First-principles data

| crystal | symmetry | system | functional | remark | result | expt. |
|---|---|---|---|---|---|---|
| CuSiO<sub>3</sub> | Pmma | +1.5% strain applied along the [010] axis | PBEsol+DMFT | not the ground state | computed electronic band gap 4.02 eV | unstrained CuSiO3 (dehydrated dioptase, R-3): band gap = 3.52 eV (powder, 300 K, UV-VIS reflectance) |
| AgIn<sub>2</sub>Y<sub>3</sub> | P-3m1 | - | DFT-LDA | - | DOS near E<sub>F</sub> (about ±0.4 eV) 0.812 states/eV per atom; E<sub>mix</sub> (ref. YAg and YIn, both Pm-3m) 11.28 meV per atom | - |
| CaSO<sub>4</sub> | Pmn2<sub>1</sub> | - | r2SCAN meta-GGA | - | cell volume per atom 12.8 Å³ per atom | CaSO4 (Cmcm): volume = 12.73 Å³/atom (diffraction) |
| Co<sub>2</sub>LaGe<sub>2</sub> | I4/mmm | - | DFT (PBEsol) | - | lowest ω<sub>opt</sub>(Γ) (< 0 if imaginary) 131.0 cm-1 | - |
| Ru<sub>2</sub>MoV<sub>3</sub> | P4/mmm | - | DFT (PBEsol) | - | cell volume per atom 13.4 Å³ per atom | - |
| Cu<sub>5</sub>Ag | P4/mmm | -1.5% strain applied along the [110] axis | HSE06 hybrid DFT | doubtful: the k-mesh, or the interpolation on it, may be too coarse | E(ε) − E(0) 0.977 meV per atom; uniaxial stress (tension positive) -0.522 GPa | - |
| Fe<sub>2</sub>Sr<sub>2</sub>OSe<sub>2</sub>F<sub>2</sub> | I4/mmm | at 4 GPa | DFT-LDA | - | DOS near E<sub>F</sub> (about ±0.2 eV) 0.542 states/eV per atom; near-E<sub>F</sub> spin polarization -46.46 %; largest atomic spin magnetic moment 3.390 μ_B | - |
| RuMoZr<sub>2</sub> | Fm-3m | - | HSE06 hybrid DFT | - | lowest ω<sub>opt</sub>(Γ) (< 0 if imaginary) 138.3 cm-1 | - |